Relaxed structures from a DFT study of vanadium (V, which isn't a vacancy) on Hf's site in HfSiO4 (I41/amd)

They can include metastable forms and reference structures, such as a clean host or a free molecule. Learned potentials proposed many of the starting structures, and made any amorphous part.

A periodic cell (Hf15O64Si16V, charge -2, net moment 3 μB), relaxed in HSE06:
96
Lattice="6.5812 -6.5812 5.9708 6.5812 6.5812 5.9708 -6.5812 -6.5812 5.9708" pbc="T T T"
O -1.221 -1.646 2.66
O 1.221 -1.646 2.661
Si 0 -1.646 3.723
Hf 3.297 1.647 3.727
O 3.297 -2.857 4.141
O 3.298 -0.435 4.141
O 0 -2.863 4.793
O 0 -0.43 4.793
Hf 0 -4.935 5.223
Si 3.31 -1.646 5.236
O -4.494 -4.946 5.629
O -2.075 -4.932 5.645
O 2.075 -4.933 5.644
O 4.494 -4.946 5.629
O 2.075 1.64 5.644
O 4.494 1.654 5.629
O 2.051 -1.646 6.27
O 4.473 -1.647 6.331
Si -3.293 -4.936 6.713
Si 3.294 -4.936 6.713
Hf 0 -1.646 6.713
Si 3.294 1.643 6.713
Hf 6.582 4.935 6.703
V 6.584 -1.646 7.026
O 0.001 -6.139 7.144
O 6.582 -3.765 7.103
O 0.001 -3.723 7.116
O 6.582 0.473 7.103
O 6.581 -6.185 7.162
O 6.581 2.892 7.162
O -3.295 -6.152 7.785
O 3.295 -6.151 7.785
O -3.293 -3.732 7.794
O 3.293 -3.732 7.794
O 3.293 0.44 7.794
O 3.295 2.859 7.785
Hf -3.282 -8.228 8.21
Hf 3.282 -8.227 8.212
Si 0 -4.921 8.213
Si 6.582 -4.936 8.196
Hf 3.327 -1.646 8.179
Si 6.582 1.643 8.197
O -1.215 -8.228 8.589
O 1.215 -8.228 8.589
O -1.214 -1.646 8.616
O 1.215 -1.646 8.616
O 5.311 -1.646 8.763
O 7.853 -1.646 8.764
O -1.23 -4.885 9.259
O 1.23 -4.885 9.259
O 5.371 -4.932 9.29
O 7.792 -4.933 9.291
O 5.371 1.64 9.29
O 7.792 1.64 9.291
Si 0 -8.228 9.699
Hf 3.286 -4.934 9.699
Si 0.001 -1.646 9.7
Si 6.581 -1.646 9.746
Hf 3.286 1.642 9.7
Hf 9.878 1.642 9.698
O 3.285 -9.439 10.112
O 3.284 -7.016 10.112
O 3.27 -2.869 10.126
O 9.894 -2.868 10.126
O 3.269 -0.424 10.127
O 9.894 -0.424 10.126
O 0 -9.54 10.593
O 0 -6.915 10.592
O 0 -2.861 10.778
O 6.582 -2.864 10.822
O 0 -0.431 10.778
O 6.582 -0.429 10.823
Hf 0.001 -11.454 11.206
Si 3.272 -8.227 11.206
Hf 0.001 -5.001 11.206
Hf 6.581 -4.939 11.192
Si 3.284 -1.646 11.185
Si 9.879 -1.646 11.186
O 2.088 -4.928 11.599
O 4.507 -4.942 11.615
O 4.53 -8.227 12.241
O 2.108 -8.228 12.301
O 2.082 -1.646 12.274
O 4.5 -1.646 12.259
O 8.663 -1.646 12.259
O 11.081 -1.646 12.275
Si 3.288 -4.938 12.684
Hf 6.581 -1.646 12.709
O 6.582 -6.151 13.086
O 6.582 -3.735 13.114
O 3.288 -6.142 13.765
O 3.287 -3.722 13.756
Hf 3.255 -8.228 14.148
Si 6.582 -4.952 14.184
O 5.351 -4.988 15.23
O 7.812 -4.988 15.23

A periodic cell (Hf15O64Si16V, charge -3), relaxed in HSE06 with forces of up to 0.15 eV/Å left:
96
Lattice="6.5812 -6.5812 5.9708 6.5812 6.5812 5.9708 -6.5812 -6.5812 5.9708" pbc="T T T"
O -1.22 -1.65 2.676
O 1.22 -1.65 2.677
Si 0 -1.651 3.738
Hf 3.307 1.652 3.734
O 3.319 -2.86 4.142
O 3.319 -0.438 4.143
O 0 -2.876 4.796
O 0 -0.425 4.794
Hf -0.001 -4.971 5.213
Si 3.333 -1.65 5.241
O -4.503 -4.914 5.648
O -2.08 -4.945 5.644
O 2.08 -4.945 5.642
O 4.503 -4.915 5.646
O 2.08 1.647 5.64
O 4.503 1.62 5.647
O 2.036 -1.649 6.231
O 4.471 -1.652 6.361
Si -3.293 -4.939 6.719
Si 3.293 -4.939 6.718
Hf -0.001 -1.649 6.709
Si 3.292 1.641 6.718
Hf 6.582 4.93 6.721
O 0.001 -6.146 7.127
O 0.001 -3.732 7.114
O 6.58 -3.747 7.121
O 6.581 0.439 7.131
O 6.581 -6.176 7.175
O 6.581 2.872 7.174
V 6.583 -1.659 7.395
O -3.302 -6.16 7.784
O 3.302 -6.159 7.784
O -3.266 -3.745 7.805
O 3.267 -3.745 7.805
O 3.262 0.447 7.804
O 3.298 2.86 7.785
Hf -3.275 -8.232 8.209
Hf 3.275 -8.232 8.213
Si 0 -4.932 8.208
Si 6.582 -4.923 8.208
Hf 3.277 -1.647 8.179
Si 6.582 1.623 8.211
O -1.213 -8.23 8.563
O 1.213 -8.23 8.562
O -1.195 -1.65 8.612
O 1.195 -1.651 8.611
O 5.068 -1.615 8.932
O 8.095 -1.617 8.933
O -1.227 -4.903 9.257
O 1.228 -4.903 9.256
O 5.364 -4.932 9.294
O 7.798 -4.932 9.295
O 5.363 1.634 9.296
O 7.8 1.634 9.296
Si 6.581 -1.654 9.613
Si 0 -8.23 9.678
Hf 3.275 -4.929 9.709
Si 0 -1.65 9.715
Hf 3.273 1.63 9.707
Hf 9.89 1.63 9.703
O 3.263 -9.442 10.113
O 3.263 -7.018 10.113
O 3.163 -2.894 10.167
O 10 -2.894 10.168
O 3.147 -0.399 10.175
O 10.014 -0.4 10.175
O 0 -9.548 10.56
O 0 -6.915 10.562
O -0.001 -2.87 10.788
O 6.582 -2.858 10.781
O -0.001 -0.432 10.789
O 6.582 -0.444 10.782
Hf 0.002 -11.428 11.207
Si 3.25 -8.231 11.211
Hf 0.001 -5.036 11.212
Hf 6.58 -4.913 11.186
Si 3.247 -1.648 11.188
Si 9.915 -1.648 11.189
O 2.078 -4.962 11.619
O 4.502 -4.934 11.612
O 4.546 -8.23 12.202
O 4.485 -1.647 12.238
O 8.678 -1.647 12.239
O 2.11 -8.233 12.331
O 2.07 -1.655 12.311
O 11.092 -1.655 12.312
Hf 6.58 -1.649 12.637
Si 3.289 -4.94 12.689
O 6.582 -6.149 13.084
O 6.582 -3.733 13.097
O 3.319 -6.135 13.774
O 3.283 -3.721 13.755
Hf 3.305 -8.229 14.146
Si 6.581 -4.947 14.177
O 5.355 -4.977 15.226
O 7.808 -4.977 15.225

A periodic cell (Hf15O64Si16V, charge -3, net moment 2 μB), relaxed in HSE06 with forces of up to 0.21 eV/Å left:
96
Lattice="6.5812 -6.5812 5.9708 6.5812 6.5812 5.9708 -6.5812 -6.5812 5.9708" pbc="T T T"
O -1.219 -1.65 2.677
O 1.219 -1.65 2.676
Si 0 -1.669 3.742
Hf 3.29 1.649 3.734
O 3.296 -2.861 4.146
O 3.305 -0.439 4.15
O 0 -2.897 4.796
O 0 -0.456 4.812
Hf 0.001 -5.028 5.21
Si 3.314 -1.652 5.24
O -4.489 -4.939 5.633
O 4.49 -4.939 5.634
O 4.493 1.658 5.638
O -2.073 -4.946 5.651
O 2.073 -4.946 5.652
O 2.078 1.639 5.655
O 4.479 -1.655 6.328
O 2.05 -1.648 6.268
Si -3.294 -4.938 6.719
Si 3.294 -4.938 6.719
Hf 0.001 -1.677 6.722
Si 3.293 1.649 6.722
Hf 6.581 4.967 6.732
O 6.582 -3.764 7.021
O 0 -6.151 7.14
O 0 -3.739 7.116
V 6.581 -1.66 7.085
O 6.582 0.479 7.091
O 6.582 -6.141 7.206
O 6.582 2.896 7.178
O -3.299 -6.155 7.788
O 3.299 -6.155 7.788
O -3.305 -3.738 7.801
O 3.305 -3.738 7.8
O 3.272 0.451 7.8
O 3.297 2.862 7.794
Hf -3.279 -8.227 8.22
Hf 3.279 -8.227 8.218
Si 0 -4.931 8.211
Si 6.581 -4.832 8.224
Hf 3.332 -1.635 8.186
Si 6.581 1.635 8.197
O -1.219 -8.225 8.592
O 1.219 -8.225 8.593
O -1.21 -1.657 8.629
O 1.21 -1.657 8.629
O 5.238 -1.456 8.783
O 7.924 -1.457 8.784
O 5.36 -4.952 9.312
O 7.803 -4.952 9.312
O -1.229 -4.894 9.258
O 1.23 -4.894 9.258
O 5.371 1.628 9.292
O 7.791 1.628 9.291
Si 0 -8.231 9.695
Hf 3.292 -4.932 9.703
Si 6.581 -1.82 9.659
Si 0 -1.657 9.715
Hf 3.284 1.633 9.709
Hf 9.879 1.633 9.711
O 3.285 -9.442 10.117
O 3.277 -7.02 10.12
O 3.281 -2.863 10.141
O 9.883 -2.863 10.141
O 3.205 -0.411 10.161
O 9.958 -0.411 10.16
O 0 -9.554 10.563
O 0 -6.916 10.585
O 0 -2.869 10.792
O 6.581 -0.519 10.801
O 0 -0.444 10.8
O 6.581 -2.888 10.928
Hf 0 -11.467 11.206
Si 3.268 -8.233 11.212
Hf 0 -5.003 11.207
Hf 6.582 -4.953 11.215
Si 3.273 -1.641 11.199
Si 9.89 -1.641 11.198
O 2.089 -4.923 11.608
O 4.503 -4.942 11.625
O 4.531 -8.23 12.239
O 2.103 -8.237 12.299
O 2.073 -1.66 12.292
O 11.09 -1.66 12.291
O 4.482 -1.639 12.277
O 8.681 -1.639 12.276
Si 3.288 -4.932 12.693
Hf 6.582 -1.656 12.69
O 6.581 -6.172 13.101
O 6.581 -3.753 13.15
O 3.309 -6.129 13.771
O 3.284 -3.72 13.765
Hf 3.249 -8.216 14.158
Si 6.581 -4.974 14.199
O 5.35 -5.007 15.24
O 7.813 -5.007 15.24

A periodic cell (Hf15O64Si16V, charge -3, net moment 4 μB), relaxed in HSE06 with forces of up to 0.13 eV/Å left:
96
Lattice="6.5812 -6.5812 5.9708 6.5812 6.5812 5.9708 -6.5812 -6.5812 5.9708" pbc="T T T"
O -1.217 -1.644 2.66
O 1.216 -1.644 2.659
Si 0 -1.646 3.723
Hf 3.297 1.649 3.729
O 3.296 -2.847 4.139
O 3.296 -0.441 4.141
O 0 -2.859 4.795
O 0 -0.435 4.796
Hf 0.001 -4.936 5.213
Si 3.308 -1.646 5.236
O -4.498 -4.947 5.639
O 4.499 -4.945 5.639
O 4.498 1.655 5.637
O -2.069 -4.931 5.653
O 2.069 -4.932 5.654
O 2.07 1.642 5.651
O 2.051 -1.646 6.276
O 4.469 -1.646 6.334
Si -3.292 -4.936 6.714
Si 3.293 -4.937 6.714
Hf 0.001 -1.646 6.716
Si 3.293 1.645 6.713
Hf 6.581 4.935 6.7
V 6.587 -1.646 7.021
O 0 -6.138 7.143
O 6.584 -3.768 7.101
O 0 -3.721 7.11
O 6.584 0.477 7.099
O 6.581 -6.186 7.156
O 6.581 2.893 7.157
O -3.293 -6.156 7.779
O 3.294 -6.157 7.779
O -3.293 -3.727 7.786
O 3.292 -3.726 7.786
O 3.291 0.434 7.783
O 3.293 2.865 7.778
Hf -3.283 -8.228 8.218
Hf 3.283 -8.228 8.217
Si 0 -4.917 8.211
Si 6.582 -4.939 8.195
Hf 3.325 -1.645 8.189
Si 6.582 1.645 8.196
O -1.211 -8.226 8.587
O 1.211 -8.226 8.587
O -1.211 -1.645 8.616
O 1.212 -1.645 8.616
O 5.315 -1.645 8.762
O 7.848 -1.645 8.762
O -1.222 -4.882 9.258
O 1.222 -4.882 9.259
O 5.379 -4.937 9.29
O 7.785 -4.938 9.291
O 5.38 1.64 9.291
O 7.784 1.642 9.291
Si 0 -8.227 9.7
Hf 3.285 -4.932 9.697
Si 0.001 -1.646 9.7
Si 6.581 -1.646 9.746
Hf 3.285 1.639 9.698
Hf 9.878 1.639 9.701
O 3.285 -9.428 10.11
O 3.285 -7.023 10.112
O 3.268 -2.863 10.127
O 9.895 -2.863 10.127
O 3.266 -0.435 10.127
O 9.897 -0.434 10.127
O 0 -9.539 10.589
O -0.001 -6.916 10.59
O 0.001 -2.858 10.778
O 6.581 -2.862 10.821
O 0.001 -0.436 10.781
O 6.581 -0.433 10.824
Hf 0 -11.458 11.195
Si 3.273 -8.227 11.207
Hf 0 -4.996 11.197
Hf 6.582 -4.939 11.185
Si 3.282 -1.648 11.188
Si 9.881 -1.648 11.187
O 2.084 -4.925 11.607
O 4.512 -4.94 11.622
O 4.529 -8.228 12.248
O 2.112 -8.227 12.305
O 2.081 -1.648 12.281
O 4.5 -1.648 12.261
O 8.663 -1.648 12.26
O 11.082 -1.648 12.28
Si 3.289 -4.936 12.684
Hf 6.582 -1.646 12.706
O 6.581 -6.151 13.078
O 6.581 -3.735 13.115
O 3.289 -3.716 13.749
O 3.29 -6.147 13.754
Hf 3.258 -8.227 14.162
Si 6.582 -4.957 14.183
O 5.36 -4.995 15.23
O 7.803 -4.995 15.231

A periodic cell (Hf15O64Si16V, charge +1), relaxed in DD-RSH-CAM:
96
Lattice="6.5812 -6.5812 5.9708 6.5812 6.5812 5.9708 -6.5812 -6.5812 5.9708" pbc="T T T"
O -1.2 -1.646 2.647
O 1.201 -1.646 2.648
Si 0 -1.646 3.731
Hf 3.291 1.644 3.73
O 3.338 -2.851 4.158
O 3.337 -0.441 4.158
O 0 -2.847 4.815
O 0 -0.446 4.815
Hf -0.001 -4.947 5.216
Si 3.396 -1.646 5.229
O -4.5 -4.932 5.645
O -2.087 -4.936 5.636
O 2.088 -4.936 5.635
O 4.501 -4.932 5.644
O 2.088 1.644 5.636
O 4.501 1.638 5.644
O 2.196 -1.646 6.319
O 4.672 -1.646 6.282
Si -3.291 -4.936 6.717
Si 3.291 -4.936 6.716
Hf 0 -1.646 6.711
V 6.582 -1.643 6.715
Si 3.292 1.644 6.716
Hf 6.583 4.936 6.722
O 0.001 -6.144 7.121
O 6.581 -6.033 7.115
O 0.001 -3.727 7.134
O 6.581 -3.557 7.149
O 6.581 2.739 7.114
O 6.581 0.262 7.151
O -3.291 -6.14 7.797
O 3.292 -6.14 7.797
O -3.296 -3.727 7.789
O 3.297 -3.727 7.788
O 3.297 0.434 7.788
O 3.291 2.848 7.797
Hf -3.28 -8.228 8.216
Hf 3.281 -8.228 8.218
Si 0 -4.939 8.201
Si 6.582 -4.832 8.203
Hf 3.293 -1.646 8.22
Si 6.582 1.54 8.204
O 5.421 -1.647 8.521
O 7.742 -1.647 8.521
O -1.202 -1.646 8.618
O 1.202 -1.646 8.618
O -1.197 -8.227 8.661
O 1.197 -8.227 8.661
O -1.198 -4.953 9.287
O 1.199 -4.953 9.287
O 5.376 -4.89 9.274
O 7.787 -4.89 9.275
O 5.376 1.598 9.274
O 7.787 1.598 9.274
Si 0.001 -8.228 9.744
Hf 3.291 -4.937 9.703
Si 0 -1.646 9.702
Si 6.581 -1.646 9.659
Hf 3.291 1.645 9.703
Hf 9.872 1.644 9.7
O 3.244 -9.433 10.129
O 3.245 -7.022 10.129
O 3.307 -2.845 10.116
O 9.856 -2.845 10.116
O 3.307 -0.447 10.116
O 9.856 -0.448 10.116
O 6.582 -2.843 10.742
O 6.582 -0.45 10.743
O 0 -2.848 10.786
O 0 -0.444 10.786
O 0 -9.388 10.882
O 0 -7.067 10.883
Hf 0.001 -11.516 11.185
Si 3.186 -8.227 11.2
Hf 0.001 -4.937 11.184
Hf 6.581 -4.927 11.187
Si 3.294 -1.646 11.202
Si 9.87 -1.646 11.203
O 2.08 -4.943 11.616
O 4.494 -4.938 11.607
O 1.91 -8.227 12.253
O 4.386 -8.228 12.289
O 2.081 -1.646 12.27
O 4.498 -1.646 12.282
O 8.665 -1.646 12.282
O 11.082 -1.646 12.27
Si 3.29 -4.938 12.687
Hf 6.581 -1.646 12.687
O 6.582 -6.147 13.105
O 6.582 -3.729 13.092
O 3.285 -6.147 13.759
O 3.29 -3.733 13.767
Hf 3.29 -8.227 14.189
Si 6.581 -4.934 14.172
O 5.383 -4.92 15.258
O 7.781 -4.92 15.258

A periodic cell (Hf15O64Si16V, net moment 1 μB), relaxed in DD-RSH-CAM with forces of up to 0.13 eV/Å left:
96
Lattice="6.5812 -6.5812 5.9708 6.5812 6.5812 5.9708 -6.5812 -6.5812 5.9708" pbc="T T T"
O -1.204 -1.647 2.652
O 1.204 -1.647 2.653
Si 0 -1.646 3.731
Hf 3.288 1.644 3.728
O 3.312 -2.85 4.156
O 3.312 -0.442 4.156
O 0 -2.85 4.81
O 0 -0.442 4.81
Hf 0 -4.945 5.213
Si 3.35 -1.646 5.236
O -4.491 -4.942 5.642
O -2.082 -4.939 5.64
O 2.083 -4.939 5.639
O 4.491 -4.942 5.641
O 2.083 1.646 5.639
O 4.492 1.649 5.641
O 2.131 -1.646 6.306
O 4.573 -1.646 6.301
Si -3.287 -4.941 6.717
Si 3.287 -4.941 6.716
Hf 0 -1.645 6.718
V 6.582 -1.646 6.717
Si 3.287 1.648 6.716
Hf 6.583 4.937 6.715
O 0.001 -6.147 7.127
O 6.581 -6.097 7.128
O 0.001 -3.735 7.139
O 6.581 -3.655 7.132
O 6.581 0.363 7.132
O 6.581 2.805 7.128
O -3.288 -6.146 7.793
O 3.289 -6.145 7.793
O -3.284 -3.735 7.791
O 3.285 -3.737 7.791
O 3.286 0.444 7.791
O 3.29 2.852 7.793
Hf -3.283 -8.227 8.219
Hf 3.283 -8.227 8.221
Si 0 -4.945 8.21
Si 6.582 -4.878 8.197
Hf 3.311 -1.647 8.192
Si 6.582 1.586 8.197
O 5.413 -1.646 8.533
O 7.75 -1.646 8.533
O -1.207 -1.647 8.624
O 1.207 -1.647 8.623
O -1.196 -8.227 8.661
O 1.196 -8.227 8.66
O -1.2 -4.959 9.292
O 1.201 -4.959 9.291
O 5.377 -4.916 9.276
O 7.785 -4.916 9.277
O 5.377 1.624 9.276
O 7.785 1.624 9.277
Si 0 -8.228 9.75
Hf 3.292 -4.937 9.704
Si 0 -1.646 9.702
Si 6.581 -1.646 9.654
Hf 3.29 1.644 9.704
Hf 9.872 1.645 9.699
O 3.271 -9.432 10.127
O 3.27 -7.023 10.127
O 3.313 -2.847 10.112
O 9.851 -2.847 10.112
O 3.313 -0.445 10.112
O 9.85 -0.446 10.112
O 6.582 -2.842 10.743
O 6.582 -0.45 10.743
O -0.001 -2.854 10.78
O 0 -0.44 10.78
O 0 -9.396 10.87
O 0 -7.06 10.871
Hf 0.002 -11.499 11.214
Si 3.232 -8.227 11.206
Hf 0.003 -4.957 11.214
Hf 6.581 -4.929 11.184
Si 3.3 -1.646 11.193
Si 9.863 -1.646 11.194
O 2.09 -4.932 11.613
O 4.499 -4.935 11.611
O 2.009 -8.227 12.271
O 4.452 -8.228 12.275
O 2.089 -1.646 12.264
O 4.501 -1.646 12.277
O 8.663 -1.646 12.277
O 11.074 -1.646 12.265
Si 3.295 -4.933 12.688
Hf 6.581 -1.647 12.687
O 6.582 -6.138 13.11
O 6.582 -3.727 13.097
O 3.296 -6.138 13.762
O 3.293 -3.728 13.764
Hf 3.27 -8.227 14.159
Si 6.581 -4.928 14.181
O 5.381 -4.915 15.263
O 7.782 -4.915 15.262

A periodic cell (Hf15O64Si16V, charge -1, net moment 2 μB), relaxed in DD-RSH-CAM with forces of up to 0.13 eV/Å left:
96
Lattice="6.5812 -6.5812 5.9708 6.5812 6.5812 5.9708 -6.5812 -6.5812 5.9708" pbc="T T T"
O -1.21 -1.647 2.66
O 1.211 -1.647 2.661
Si 0 -1.641 3.727
Hf 3.289 1.642 3.729
O 3.32 -2.85 4.152
O 3.308 -0.443 4.16
O 0 -2.841 4.812
O 0 -0.432 4.795
Hf -0.001 -4.93 5.226
Si 3.343 -1.65 5.242
O -4.486 -4.952 5.634
O 4.486 -4.952 5.633
O -2.081 -4.935 5.648
O 2.082 -4.935 5.647
O 2.084 1.645 5.64
O 4.493 1.652 5.639
O 4.533 -1.66 6.326
O 2.106 -1.649 6.294
Si -3.291 -4.941 6.716
Si 3.291 -4.941 6.716
Hf -0.001 -1.641 6.714
Si 3.291 1.645 6.715
Hf 6.583 4.946 6.706
V 6.582 -1.533 6.867
O 0.001 -6.13 7.125
O 0.001 -3.727 7.144
O 6.582 -3.699 7.095
O 6.581 0.458 7.139
O 6.581 2.862 7.139
O 6.581 -6.133 7.151
O -3.297 -6.146 7.792
O 3.297 -6.146 7.792
O -3.284 -3.741 7.796
O 3.284 -3.741 7.795
O 3.304 0.441 7.787
O 3.285 2.851 7.79
Hf -3.28 -8.227 8.218
Hf 3.28 -8.227 8.22
Si 0 -4.939 8.214
Si 6.582 -4.885 8.182
Hf 3.321 -1.649 8.19
Si 6.582 1.655 8.212
O -1.202 -8.182 8.614
O 1.202 -8.183 8.614
O -1.206 -1.645 8.62
O 1.207 -1.645 8.619
O 5.378 -1.621 8.643
O 7.785 -1.62 8.643
O -1.206 -4.959 9.286
O 1.206 -4.959 9.286
O 5.379 -4.907 9.276
O 7.784 -4.907 9.277
O 5.376 1.658 9.29
O 7.787 1.658 9.291
Si 0 -8.248 9.716
Hf 3.293 -4.939 9.703
Si 0.001 -1.655 9.7
Si 6.582 -1.632 9.71
Hf 3.28 1.64 9.703
Hf 9.883 1.64 9.7
O 3.262 -9.432 10.123
O 3.274 -7.023 10.131
O 3.294 -2.856 10.119
O 9.869 -2.855 10.119
O 3.3 -0.442 10.119
O 9.863 -0.442 10.119
O -0.001 -9.575 10.57
O 0 -7.08 10.828
O 0 -2.87 10.767
O 6.582 -2.839 10.786
O 0 -0.456 10.786
O 6.582 -0.43 10.79
Hf 0.001 -11.479 11.197
Si 3.239 -8.231 11.213
Hf 0.001 -4.991 11.209
Hf 6.581 -4.928 11.183
Si 3.292 -1.648 11.191
Si 9.871 -1.648 11.191
O 2.089 -4.929 11.611
O 4.498 -4.937 11.612
O 2.048 -8.242 12.296
O 4.476 -8.23 12.264
O 2.089 -1.647 12.268
O 4.496 -1.648 12.267
O 8.667 -1.648 12.269
O 11.074 -1.648 12.269
Si 3.291 -4.936 12.687
Hf 6.581 -1.639 12.704
O 6.582 -6.142 13.076
O 6.582 -3.732 13.118
O 3.277 -6.141 13.757
O 3.297 -3.729 13.761
Hf 3.261 -8.23 14.158
Si 6.581 -4.955 14.178
O 5.36 -5.006 15.226
O 7.803 -5.005 15.225

A periodic cell (Hf15O64Si16V, charge -2, net moment 3 μB), relaxed in DD-RSH-CAM:
96
Lattice="6.5812 -6.5812 5.9708 6.5812 6.5812 5.9708 -6.5812 -6.5812 5.9708" pbc="T T T"
O -1.212 -1.646 2.662
O 1.213 -1.646 2.662
Si 0 -1.646 3.724
Hf 3.298 1.648 3.728
O 3.291 -2.849 4.14
O 3.291 -0.443 4.14
O 0 -2.855 4.793
O 0 -0.438 4.793
Hf 0 -4.934 5.225
Si 3.294 -1.646 5.232
O -4.486 -4.943 5.631
O -2.082 -4.933 5.646
O 2.082 -4.933 5.646
O 4.486 -4.943 5.631
O 2.083 1.64 5.646
O 4.486 1.651 5.631
O 2.048 -1.646 6.27
O 4.444 -1.647 6.329
Si -3.293 -4.936 6.713
Si 3.293 -4.936 6.713
Hf 0 -1.647 6.717
Si 3.293 1.643 6.713
Hf 6.582 4.935 6.7
V 6.585 -1.646 7.011
O 0.001 -6.131 7.146
O 6.582 -3.785 7.109
O 0.001 -3.73 7.119
O 6.583 0.493 7.109
O 6.581 -6.184 7.164
O 6.581 2.892 7.164
O -3.294 -6.144 7.783
O 3.295 -6.144 7.783
O -3.292 -3.74 7.793
O 3.292 -3.74 7.793
O 3.292 0.447 7.793
O 3.294 2.851 7.784
Hf -3.284 -8.228 8.208
Hf 3.285 -8.228 8.209
Si 0 -4.922 8.214
Si 6.582 -4.946 8.2
Hf 3.33 -1.646 8.179
Si 6.582 1.654 8.2
O -1.209 -8.228 8.584
O 1.209 -8.228 8.584
O -1.206 -1.646 8.62
O 1.207 -1.646 8.62
O 5.32 -1.646 8.767
O 7.843 -1.646 8.767
O -1.222 -4.891 9.259
O 1.223 -4.891 9.259
O 5.378 -4.937 9.29
O 7.785 -4.938 9.291
O 5.378 1.645 9.291
O 7.785 1.646 9.291
Si 0 -8.228 9.691
Hf 3.284 -4.933 9.699
Si 0 -1.646 9.701
Si 6.581 -1.646 9.75
Hf 3.285 1.64 9.699
Hf 9.879 1.641 9.699
O 3.291 -9.431 10.111
O 3.291 -7.024 10.111
O 3.272 -2.862 10.128
O 9.892 -2.862 10.128
O 3.271 -0.431 10.129
O 9.892 -0.431 10.129
O 0 -9.531 10.586
O 0 -6.924 10.585
O 0 -2.854 10.776
O 6.581 -2.857 10.824
O 0 -0.438 10.776
O 6.582 -0.435 10.824
Hf 0.001 -11.449 11.207
Si 3.288 -8.227 11.203
Hf 0 -5.005 11.207
Hf 6.581 -4.939 11.195
Si 3.284 -1.646 11.185
Si 9.879 -1.646 11.185
O 2.096 -4.931 11.602
O 4.5 -4.942 11.617
O 4.533 -8.227 12.241
O 2.137 -8.228 12.299
O 2.089 -1.646 12.272
O 4.491 -1.646 12.257
O 8.672 -1.646 12.257
O 11.074 -1.646 12.272
Si 3.289 -4.938 12.684
Hf 6.581 -1.646 12.707
O 6.582 -6.143 13.09
O 6.582 -3.742 13.116
O 3.289 -6.134 13.764
O 3.287 -3.73 13.754
Hf 3.253 -8.228 14.15
Si 6.582 -4.952 14.184
O 5.359 -4.982 15.229
O 7.804 -4.982 15.229

A periodic cell (Hf15O64Si16V, charge -3), relaxed in DD-RSH-CAM with forces of up to 0.20 eV/Å left:
96
Lattice="6.5812 -6.5812 5.9708 6.5812 6.5812 5.9708 -6.5812 -6.5812 5.9708" pbc="T T T"
O -1.214 -1.653 2.68
O 1.214 -1.653 2.679
Si 0 -1.652 3.738
Hf 3.305 1.652 3.736
O 3.309 -2.853 4.141
O 3.309 -0.444 4.142
O -0.001 -2.871 4.791
O -0.001 -0.431 4.79
Hf 0.001 -4.969 5.215
Si 3.308 -1.649 5.237
O -4.496 -4.912 5.647
O -2.089 -4.943 5.647
O 2.089 -4.942 5.648
O 4.497 -4.913 5.648
O 2.089 1.645 5.645
O 4.495 1.618 5.648
O 2.025 -1.647 6.226
O 4.434 -1.65 6.355
Si -3.295 -4.937 6.718
Si 3.295 -4.937 6.718
Hf 0.002 -1.651 6.708
Si 3.293 1.64 6.719
Hf 6.58 4.93 6.721
O 0 -6.14 7.131
O 6.582 -3.779 7.126
O 0 -3.743 7.119
O 6.581 0.467 7.134
O 6.582 -6.184 7.179
O 6.582 2.876 7.175
V 6.582 -1.668 7.347
O -3.301 -6.149 7.78
O 3.301 -6.15 7.781
O -3.273 -3.751 7.804
O 3.274 -3.75 7.804
O 3.267 0.454 7.803
O 3.298 2.852 7.781
Hf -3.28 -8.23 8.213
Hf 3.279 -8.23 8.209
Si 0 -4.935 8.21
Si 6.581 -4.944 8.21
Hf 3.286 -1.647 8.178
Si 6.581 1.64 8.21
O -1.206 -8.231 8.567
O 1.206 -8.231 8.568
O -1.189 -1.651 8.613
O 1.189 -1.651 8.613
O 5.087 -1.599 8.95
O 8.076 -1.6 8.95
O -1.221 -4.906 9.254
O 1.221 -4.906 9.255
O 5.373 -4.942 9.294
O 7.79 -4.942 9.294
O 5.373 1.642 9.295
O 7.79 1.642 9.294
Si 6.581 -1.662 9.631
Si 0 -8.232 9.679
Hf 3.277 -4.929 9.703
Si 0 -1.651 9.712
Hf 3.276 1.631 9.706
Hf 9.887 1.631 9.71
O 3.273 -9.433 10.112
O 3.273 -7.027 10.113
O 3.174 -2.886 10.169
O 9.989 -2.887 10.169
O 3.154 -0.404 10.178
O 10.009 -0.404 10.177
O 0 -9.546 10.553
O 0 -6.917 10.553
O 0 -2.86 10.786
O 6.58 -2.855 10.787
O 6.581 -0.454 10.783
O 0 -0.443 10.787
Hf -0.001 -11.431 11.212
Si 3.274 -8.23 11.208
Hf -0.001 -5.036 11.214
Hf 6.583 -4.919 11.185
Si 3.252 -1.647 11.187
Si 9.91 -1.647 11.187
O 2.087 -4.963 11.617
O 4.493 -4.936 11.615
O 4.556 -8.228 12.198
O 4.478 -1.648 12.24
O 8.685 -1.648 12.239
O 2.149 -8.231 12.327
O 2.082 -1.654 12.306
O 11.081 -1.654 12.305
Hf 6.583 -1.648 12.646
Si 3.289 -4.941 12.689
O 6.581 -6.139 13.088
O 6.581 -3.742 13.1
O 3.314 -6.127 13.774
O 3.283 -3.73 13.752
Hf 3.295 -8.229 14.151
Si 6.582 -4.946 14.179
O 5.361 -4.974 15.224
O 7.802 -4.974 15.225
